Simulation summary

We ran PBE on Cu2LiGe (Fm-3m, cubic) and found that its atomic volume is 12.9 A^3/atom. As measured, Cu2LiGe (Fm-3m) has a volume of 12.78 Å³/atom (diffraction).